When Ti₃Se₄Te₂ (No. 164) is calculated with rev-vdW-DF2 (remark: doubtful), the density of states within about 0.2 eV of the Fermi level is 0.389 states/eV per atom.
We ran LDA on GaP (No. 194) and found that its shear modulus (Hill average) is 19.35 GPa, its Young's modulus (Hill average) is 50.73 GPa, its elastic constant C11 is 205.6 GPa, its elastic constant C12 is 106.0 GPa and its elastic constant C13 is 3.81 GPa. In the lab, GaP (F-43m) shows a shear modulus of 55.3 GPa (isotropic average of measured elastic constants). In the lab, GaP (zincblende, F-43m) shows a Young's modulus of 142.9 GPa (isotropic polycrystal average).
We ran PBE on WMoCo6 (P-6m2) (+2% uniaxial strain along [11-20]) and found that its mean transverse strain is -0.525 %.
When MnLi₂F₆ (No. 136) (-0.8% biaxial strain in the (001) plane) is calculated with PBEsol, the strain normal to the (001) plane is 0.435 %.